Calculated properties

[r²SCAN0] SrCa3O12 [C2]: strong-absorption edge at α = 10 × 10⁴ cm⁻¹ = 6.695 eV, reflectance at 589 nm = 6.036 %, refractive index at 589 nm = 1.651, optical extinction coefficient at a wavelength of 589 nm = 0.000, refractive index at 193 nm = 1.921, optical extinction coefficient at a wavelength of 193 nm = 0.082
[rev-vdW-DF2] β-PbO [Pbcm], +1% uniaxial strain along [010]: strong-absorption edge at α = 10 × 10⁴ cm⁻¹ = 2.574 eV, reflectance at 589 nm = 27.34 %, refractive index at 589 nm = 3.192, optical extinction coefficient at a wavelength of 589 nm = 0.021, refractive index at 193 nm = 1.711, optical extinction coefficient at a wavelength of 193 nm = 1.662 [measured: unstrained PbO (massicot, Pbcm): refractive index = 2.61 (at 589 nm)]
[MS2] Nb2MgO5 [Cmcm]: strong-absorption edge at α = 10 × 10⁴ cm⁻¹ = 0.896 eV, reflectance at 589 nm = 21.34 %, refractive index at 589 nm = 2.411, optical extinction coefficient at a wavelength of 589 nm = 0.791, refractive index at 193 nm = 2.001, optical extinction coefficient at a wavelength of 193 nm = 1.024
[r2SCAN] K2Ti2O5 [C2/m]: strong-absorption edge at α = 10 × 10⁴ cm⁻¹ = 4.255 eV, reflectance at 589 nm = 10.71 %, refractive index at 589 nm = 1.973, optical extinction coefficient at a wavelength of 589 nm = 0.000, refractive index at 193 nm = 2.043, optical extinction coefficient at a wavelength of 193 nm = 0.991
[MS1] LuYN2 [P-3m1], under 8 GPa pressure: strong-absorption edge at α = 10 × 10⁴ cm⁻¹ = 1.073 eV, reflectance at 589 nm = 26.39 %, refractive index at 589 nm = 2.829, refractive index at 193 nm = 2.456, optical extinction coefficient at a wavelength of 193 nm = 1.034
[AK13] WInN3 [Pmc21]: strong-absorption edge at α = 10 × 10⁴ cm⁻¹ = 2.267 eV, reflectance at 589 nm = 35.02 %, refractive index at 589 nm = 3.868, optical extinction coefficient at a wavelength of 589 nm = 0.340, refractive index at 193 nm = 2.241, optical extinction coefficient at a wavelength of 193 nm = 1.621
[evGW0@r²SCAN] WTeO6 [P-3]: strong-absorption edge at α = 10 × 10⁴ cm⁻¹ = 3.922 eV, reflectance at 589 nm = 16.70 %, refractive index at 589 nm = 2.382, optical extinction coefficient at a wavelength of 589 nm = 0.000, refractive index at 193 nm = 1.712, optical extinction coefficient at a wavelength of 193 nm = 1.383
[r2SCAN] Sn3GeO8 [Immm]: strong-absorption edge at α = 10 × 10⁴ cm⁻¹ = 4.031 eV, reflectance at 589 nm = 12.15 %, refractive index at 589 nm = 2.070, optical extinction coefficient at a wavelength of 589 nm = 0.003, refractive index at 193 nm = 2.314, optical extinction coefficient at a wavelength of 193 nm = 0.501
[PBEsol] AlBi2S4I [C2/m], (001) in-plane biaxial strain of +2%: strong-absorption edge at α = 10 × 10⁴ cm⁻¹ = 2.240 eV, reflectance at 589 nm = 38.24 %, refractive index at 589 nm = 4.218, optical extinction coefficient at a wavelength of 589 nm = 0.300, refractive index at 193 nm = 1.548, optical extinction coefficient at a wavelength of 193 nm = 1.343
[LDA] Mg3SSe2 [Immm]: strong-absorption edge at α = 10 × 10⁴ cm⁻¹ = 3.668 eV, reflectance at 589 nm = 23.02 %, refractive index at 589 nm = 2.844, optical extinction coefficient at a wavelength of 589 nm = 0.001, refractive index at 193 nm = 2.275, optical extinction coefficient at a wavelength of 193 nm = 2.021
[WC] rhombohedral silver bismuth diselenide: strong-absorption edge at α = 10 × 10⁴ cm⁻¹ = 1.254 eV, reflectance at 589 nm = 65.25 %, refractive index at 589 nm = 6.042, optical extinction coefficient at a wavelength of 589 nm = 4.468, refractive index at 193 nm = 1.100, optical extinction coefficient at a wavelength of 193 nm = 1.405
[HSE06] AlGa3In4P8 [P-4m2]: strong-absorption edge at α = 10 × 10⁴ cm⁻¹ = 2.986 eV, reflectance at 589 nm = 28.31 %, refractive index at 589 nm = 3.274, optical extinction coefficient at a wavelength of 193 nm = 2.786
[mBJ] AgAl3In2Se8 [P-4]: strong-absorption edge at α = 10 × 10⁴ cm⁻¹ = 3.275 eV, reflectance at 589 nm = 19.11 %, refractive index at 589 nm = 2.549, optical extinction coefficient at a wavelength of 589 nm = 0.099, refractive index at 193 nm = 2.476, optical extinction coefficient at a wavelength of 193 nm = 1.636
[r2SCAN] V2Se5 [Pmmn]: strong-absorption edge at α = 10 × 10⁴ cm⁻¹ = 0.773 eV, reflectance at 589 nm = 37.07 %, refractive index at 589 nm = 3.340, optical extinction coefficient at a wavelength of 589 nm = 1.547, refractive index at 193 nm = 1.035, optical extinction coefficient at a wavelength of 193 nm = 1.037
[PBEsol] Sb2S3 (diantimony trisulfide) [R-3c], under 0.5 GPa pressure (remark: doubtful: it relaxed to a cell whose proportions differ from the given one's by over 8%): strong-absorption edge at α = 10 × 10⁴ cm⁻¹ = 1.247 eV, reflectance at 589 nm = 51.49 %, refractive index at 589 nm = 4.619, optical extinction coefficient at a wavelength of 589 nm = 2.552, refractive index at 193 nm = 1.270, optical extinction coefficient at a wavelength of 193 nm = 1.792 [measured: Sb2S3 (amorphous) at ambient pressure: refractive index = 2.943 (at 800 nm, ellipsometry)]
[LAK] WSr3Se6 [C2/m]: strong-absorption edge at α = 10 × 10⁴ cm⁻¹ = 0.765 eV, reflectance at 589 nm = 22.26 %, refractive index at 589 nm = 1.705, optical extinction coefficient at a wavelength of 589 nm = 1.207, refractive index at 193 nm = 1.841, optical extinction coefficient at a wavelength of 193 nm = 1.885
[PBE0] Yb4P2O [I4/mmm]: strong-absorption edge at α = 10 × 10⁴ cm⁻¹ = 3.415 eV, reflectance at 589 nm = 20.75 %, refractive index at 589 nm = 2.673, optical extinction coefficient at a wavelength of 589 nm = 0.000, refractive index at 193 nm = 2.166, optical extinction coefficient at a wavelength of 193 nm = 1.799
[HSE06] InAl5P2As4 [P3m1], -1.5% biaxial strain in the (0001) plane, other dimensions held: strong-absorption edge at α = 10 × 10⁴ cm⁻¹ = 3.487 eV, reflectance at 589 nm = 25.00 %, refractive index at 589 nm = 3.000, optical extinction coefficient at a wavelength of 589 nm = 0.002, refractive index at 193 nm = 2.017, optical extinction coefficient at a wavelength of 193 nm = 2.850
[PBEsol] Al4ScN5 [Immm], ε_biax = -3.6% in the (001) plane, all other strains zero: strong-absorption edge at α = 10 × 10⁴ cm⁻¹ = 3.922 eV, reflectance at 589 nm = 20.67 %, refractive index at 589 nm = 2.666, optical extinction coefficient at a wavelength of 589 nm = 0.061, refractive index at 193 nm = 2.783, optical extinction coefficient at a wavelength of 193 nm = 0.687 [measured: Al0.8Sc0.2N (wurtzite, P63mc): refractive index = 2.124 (film, at 1550 nm, in the basal plane, prism coupling)]
[HSE06] SnSr3F2 [Cmcm], under 1 GPa pressure: strong-absorption edge at α = 10 × 10⁴ cm⁻¹ = 1.753 eV, reflectance at 589 nm = 47.58 %, refractive index at 589 nm = 3.723, optical extinction coefficient at a wavelength of 589 nm = 2.471, refractive index at 193 nm = 0.900, optical extinction coefficient at a wavelength of 193 nm = 1.073
[HSE06] Bi4Sr4K2RbCs [I4mm], ε_biax = +1.6% in the (001) plane, all other strains zero: strong-absorption edge at α = 10 × 10⁴ cm⁻¹ = 2.064 eV, reflectance at 589 nm = 29.00 %, refractive index at 589 nm = 3.246, optical extinction coefficient at a wavelength of 589 nm = 0.509, refractive index at 193 nm = 0.944, optical extinction coefficient at a wavelength of 193 nm = 1.178
[PBEsol] MgAg2F8 [I422]: strong-absorption edge at α = 10 × 10⁴ cm⁻¹ = 2.137 eV, refractive index at 589 nm = 2.150, refractive index at 193 nm = 1.100, optical extinction coefficient at a wavelength of 193 nm = 0.039
[rVV10] BaGe3Te4 [Pm]: strong-absorption edge at α = 10 × 10⁴ cm⁻¹ = 1.084 eV, reflectance at 589 nm = 50.95 %, refractive index at 589 nm = 4.360, optical extinction coefficient at a wavelength of 589 nm = 2.613, refractive index at 193 nm = 1.119, optical extinction coefficient at a wavelength of 193 nm = 1.699
[RS-DDH] CdHfN2 [I41/amd]: strong-absorption edge at α = 10 × 10⁴ cm⁻¹ = 3.376 eV, reflectance at 589 nm = 26.01 %, refractive index at 589 nm = 3.082, optical extinction coefficient at a wavelength of 589 nm = 0.000, refractive index at 193 nm = 2.179, optical extinction coefficient at a wavelength of 193 nm = 1.470
[mTASK] tetragonal bismuth(III) oxybromide [P4/nmm], ε_biax = -4.5% in the (001) plane, all other strains zero: strong-absorption edge at α = 10 × 10⁴ cm⁻¹ = 5.106 eV, reflectance at 589 nm = 15.79 %, refractive index at 589 nm = 2.319, optical extinction coefficient at a wavelength of 589 nm = 0.000, refractive index at 193 nm = 3.166, optical extinction coefficient at a wavelength of 193 nm = 1.550 [measured: BiOBr (layered BiOBr, P4/nmm): refractive index = 2.2 (nanostructure, at 1550 nm, in the basal plane, spectral ellipsometry)]
[PBEsol] TaLaN2O [Fmmm], input structure in space group C2/m: strong-absorption edge at α = 10 × 10⁴ cm⁻¹ = 1.485 eV, reflectance at 589 nm = 33.45 %, refractive index at 589 nm = 3.489, optical extinction coefficient at a wavelength of 589 nm = 0.907, refractive index at 193 nm = 2.417, optical extinction coefficient at a wavelength of 193 nm = 1.255
[PBE0] AlYO2S [P4mm], (001) in-plane biaxial strain of -3.6%: strong-absorption edge at α = 10 × 10⁴ cm⁻¹ = 6.110 eV, reflectance at 589 nm = 11.66 %, refractive index at 589 nm = 2.037, optical extinction coefficient at a wavelength of 589 nm = 0.000, refractive index at 193 nm = 2.660, optical extinction coefficient at a wavelength of 193 nm = 0.405
[rev-vdW-DF2] α-selenious anhydride: strong-absorption edge at α = 10 × 10⁴ cm⁻¹ = 3.761 eV, reflectance at 589 nm = 16.22 %, refractive index at 589 nm = 2.348, optical extinction coefficient at a wavelength of 589 nm = 0.000, refractive index at 193 nm = 1.562, optical extinction coefficient at a wavelength of 193 nm = 1.409 [measured: refractive index = 1.76 (at 589 nm)]
[ωB97X] YScCO [P63mc]: strong-absorption edge at α = 10 × 10⁴ cm⁻¹ = 6.784 eV, reflectance at 589 nm = 13.17 %, refractive index at 589 nm = 2.139, optical extinction coefficient at a wavelength of 589 nm = 0.000, refractive index at 193 nm = 2.760, optical extinction coefficient at a wavelength of 193 nm = 0.000
[HSE06] SnRb2H5F [I4mm], +2.25% axial strain along [100] at fixed cross-section: strong-absorption edge at α = 10 × 10⁴ cm⁻¹ = 5.554 eV, reflectance at 589 nm = 6.009 %, refractive index at 589 nm = 1.649, optical extinction coefficient at a wavelength of 589 nm = 0.000, refractive index at 193 nm = 2.113, optical extinction coefficient at a wavelength of 193 nm = 0.422
[r²SCAN+D3(BJ)] SbGaS2Se [Cmc21]: strong-absorption edge at α = 10 × 10⁴ cm⁻¹ = 2.319 eV, reflectance at 589 nm = 32.35 %, refractive index at 589 nm = 3.629, optical extinction coefficient at a wavelength of 589 nm = 0.174, refractive index at 193 nm = 1.586, optical extinction coefficient at a wavelength of 193 nm = 1.796
[evGW0@r²SCAN] GaBi3S3Te3 [Pm], ε_biax = +2.4% in the (001) plane, all other strains zero: strong-absorption edge at α = 10 × 10⁴ cm⁻¹ = 2.268 eV, reflectance at 589 nm = 39.84 %, refractive index at 589 nm = 4.407, optical extinction coefficient at a wavelength of 589 nm = 0.261, refractive index at 193 nm = 0.900, optical extinction coefficient at a wavelength of 193 nm = 1.834